Calculated properties

| crystal | symmetry | experiment | theory | volume [Å^3/atom] |
|---|---|---|---|---|
| alpha-P4S3 | Pnma | volume = 24.29 Å³/atom (diffraction) | r²SCANh | 27.1 |
| AlOCl | Pmmn | volume = 16.71 Å³/atom (diffraction) | GGA-PBEsol | 15.9 |
| langbeinite-type Tl2Cd2(SO4)3 | - | volume = 14.89 Å³/atom (295 K, diffraction) | r²SCAN0 | 14.8 |
| Sr2CuO2Cl2 | I4/mmm | volume = 17.63 Å³/atom (diffraction) | HSEsol | 17.1 |